At the HSE06 level, orthorhombic Ca<sub>2</sub>BiGaS<sub>5</sub> (space group Cmc2<sub>1</sub>) (under an applied pressure of 6 GPa) shows a calculated band gap of 2.36 eV.
At the MACE-MPA-0 (machine-learned potential) level, orthorhombic Sr<sub>2</sub>Fe<sub>3</sub>O<sub>5</sub> (space group Immm) shows a shear modulus (VRH average) of 39.98 GPa, an isotropic Young's modulus in the Voigt–Reuss–Hill (VRH) scheme of 105.1 GPa, a Poisson's ratio from the Hill-averaged bulk and shear moduli of 0.314, a polycrystalline longitudinal elastic wave velocity v<sub>l</sub> of 5.348 km/s, an aggregate shear-wave velocity V<sub>S</sub> of 2.784 km/s and an elastic-constant Debye temperature T<sub>D</sub> of 388.5 K.
At the PBEsol level, trigonal HfZrCo<sub>4</sub> (space group P-3m1) shows a calculated band gap of 0.00 eV.
At the r2SCAN level, tetragonal Mn<sub>4</sub>Co<sub>3</sub>Pt (space group P4/mmm) shows a B<sub>0</sub> of 195 GPa.
At the LDA level, orthorhombic CuGe<sub>2</sub>P<sub>3</sub> (space group Imm2) shows an elastic-constant Debye temperature T<sub>D</sub> of 438.1 K. In the lab, CuGe2P3 (sphalerite, F-43m) shows a Debye temperature of 710 K (calorimetric, high-temperature limit, approximate, from heat capacity at 180-550 K, heat flow calorimetry).
At the PBEsol level, monoclinic SnS (space group P2<sub>1</sub>/m) (+1.5% (010) biaxial strain) shows a calculated band gap of 0.00 eV. Experimentally, unstrained SnS (orthorhombic) has a band gap of 1.09 eV (indirect, bulk).
According to PBEsol+SOC, trigonal Y<sub>2</sub>S<sub>2</sub>Te (space group P-3m1) has a calculated band gap of 1.39 eV.
According to r2SCAN, monoclinic In<sub>5</sub>P<sub>2</sub>Bi<sub>2</sub>Sb (space group C2) (+1.5% (001) biaxial strain) has an atomic volume of 32.7 Å³ per atom.
At the PET-OMat-S (machine-learned potential) level, tetragonal Al<sub>2</sub>PSb (space group I-42d) (ε_[100] = -0.8%, uniaxial) shows an atomic volume of 24.9 Å³ per atom.
According to r2SCAN, Hf2Mn3Fe (space group R-3m) has a lattice parameter a of 4.982 Å, a lattice constant c of 12.01 Å, a D<sub>calc</sub> of 11.15 g/cm3 and a mean nearest-neighbour distance of 2.604 Å.
At the LDA level, rhombohedral CoPd (space group R-3m) (under an applied pressure of 9 GPa) shows a net magnetization of 1.05 μB/atom. As measured, CoPd (alloy, Fm-3m) at ambient pressure has a saturation moment per atom of 1.165 μB (magnetic induction).
According to HSE06, cubic Ir<sub>7</sub>Al (space group Fm-3m) has a calculated band gap of 0.00 eV.
According to r2SCAN, monoclinic Y<sub>5</sub>Mo<sub>2</sub>O<sub>12</sub> (space group C2/m) (ε_[100] = +1.5%, uniaxial) has a net magnetization of 0.05 μB/atom.
At the r²SCAN-L level, Fe5CoNi2 (space group I4/mmm) (+2% biaxial strain in the (001) plane) shows a density of electronic states g(E) within roughly 0.2 eV on either side of the Fermi level of 0.717 states/eV per atom, a spin polarisation of the electronic states near the Fermi level of -58.96 % and a largest on-site spin moment of 2.700 μB.
According to r2SCAN, FePd3 (space group I4/mmm) has a lowest zone-centre optic mode frequency (negative when imaginary) of 137.1 cm^-1.
According to sX-LDA, triclinic C<sub>14</sub>H<sub>12</sub>N<sub>2</sub>O<sub>4</sub> (space group P-1) (under an applied pressure of 6 GPa) has a calculated minimum vertical band gap of 2.958 eV.